Simulation summary

| crystal | symmetry | case | experimental value | method | remark | result |
|---|---|---|---|---|---|---|
| cubic Rh (rhodium) | Fm-3m | - | - | vdW-DF | - | electronic density of states near the Fermi level (within about 0.4 eV) 1.423 states/eV per atom |
| orthorhombic Zn2MgS2Te | Imm2 | - | - | PET-OMat-S (machine-learned potential) | without LO-TO splitting | highest-frequency Γ mode without LO–TO splitting 334 cm^-1 |
| tetragonal CdCu2Ca5 | I4/mcm | neutral vacant cadmium site (Va_Cd), pure-element reservoirs, 32-atom supercell | - | LDA | doubtful: it includes the strain energy of another functional's geometry | ΔEf 1.62 eV |
| orthorhombic Al2IrCd | Cmcm | - | - | PET-MAD-S 1.6 (machine-learned potential) | - | formation energy from the elements -0.44 eV atom⁻¹ |
| Y5Ga3Ge | Cm | - | - | HSE06 | - | volume 24.7 Å³/atom |
| MgGa2SnN4 | I-42m | Ge substituting for Sn, 1 in 4 | - | r²SCAN | - | lattice parameter along the a axis 4.632 Å; c-axis length 9.203 Å; mean dopant–neighbour distance over the 4 closest atoms 1.888 Å; relative variation of the volume per atom -2.093 % |
| Sc4Ga2O | - | (100) film, about 8 Å thick (on the ordered crystal's own axes), with Y for the outermost Sc | - | HSE06 | - | electronic density of states near the Fermi level (within about 0.2 eV) 0.467 states/eV per atom |
| hexagonal SnPtSc | P6_3mc | - | SnPtSc (P-62c): volume = 19.13 Å³/atom (diffraction) | r²SCAN+SOC | - | volume 20.1 Å³/atom |